crystal & space group & system & theory & remark & result & measured \\
\hline
rhombohedral Ba$_{2}$AuP (11$\bar{2}$0) surface & No. 166 & 4.6 Å film & HSE06 & - & ionization potential 3.49 eV & - \\
rhombohedral indium(II) sulfide (InS) & No. 166 & 2D form, 3 layers & OFR2 & - & ionization potential 5.92 eV & - \\
monoclinic As$_{2}$SO$_{2}$ & No. 5 & - & r2SCAN+D3(BJ) & - & volume 19.1 Å³ per atom & - \\
cubic Ba$_{2}$CaMnO$_{6}$ & No. 225 & - & PBEsol+DMFT & - & largest lasting moment of a d shell in the paramagnet 1.159 μB; largest instantaneous moment of a d shell 2.094 μB & - \\
ScAuSnS2Se & Cmcm & As substituting for Se, 1 in 6 & HSE06 & - & calculated widest gap near the Fermi level 0.402 eV; calculated gap between filled and empty levels 0.000 eV & - \\
Ti2Si & P-62m & - & r2SCAN & - & volume 15.7 Å³ per atom & - \\
orthorhombic Pd$_{3}$Te$_{2}$ (110) surface & No. 63 & 14.8 Å film & HSE06 & - & calculated band gap 0.00 eV & - \\
LaIrIn2 & Cmcm & (010) surface, 15.3 Å film & rev-vdW-DF2 & doubtful: it includes the strain energy of another functional's geometry & surface energy 0.97 J/m² & - \\
tetragonal Pb$_{5}$SSe$_{2}$Te$_{2}$ & No. 107 & - & HSE06 & - & calculated smallest direct gap 0.929 eV & - \\
triclinic Ag$_{8}$Cu (100) surface & No. 2 & 9.4 Å film & PBEsol & - & surface energy 1.24 J/m² & - \\
tetragonal Th$_{3}$NpO$_{4}$Se$_{4}$ & No. 107 & - & r2SCAN & doubtful: it includes the strain energy of another functional's geometry & formation energy -3.09 eV per atom & - \\
monoclinic Mg$_{2}$CdZn$_{3}$O$_{6}$ & No. 6 & - & GW (G₀W₀@r2SCAN) & - & calculated widest gap near the Fermi level 2.616 eV; calculated gap between filled and empty levels 2.616 eV & - \\
scheelite-type lutetium vanadate & - & Ca$_{Lu}$, 1 in 4 & BEEF-vdW & - & calculated widest gap near the Fermi level 2.622 eV; calculated gap between filled and empty levels 0.000 eV & undoped LuVO4 (I41/amd): band gap = 3.76 eV (optical absorption) \\
tetragonal La$_{3}$RhSe$_{2}$ & No. 139 & - & PET-MAD-S 1.6 (machine-learned potential) & - & shear modulus (Hill average) 29.63 GPa; Young's modulus (Hill average) 76.99 GPa; elastic constant C11 90.98 GPa; elastic constant C12 61.64 GPa; elastic constant C13 31.95 GPa; elastic constant C33 144.0 GPa & - \\
rhombohedral Ga$_{4}$Al$_{2}$P$_{3}$Sb$_{2}$As & No. 146 & - & r2SCAN & - & density 4.402 g/cm³; mean distance to the nearest neighbour 2.427 Å; lattice constant a 6.976 Å; lattice constant c 19.98 Å; mean distance from Ga to its 4 nearest neighbours 2.483 Å & - \\
Cs2CeCl6 & P-3m1 & (0001) surface, 6.0 Å film & HSE06 & - & mean distance to the nearest neighbour 2.835 Å; distance between the film's outermost nuclei 2.953 Å; shortest distance between two atoms 2.608 Å & - \\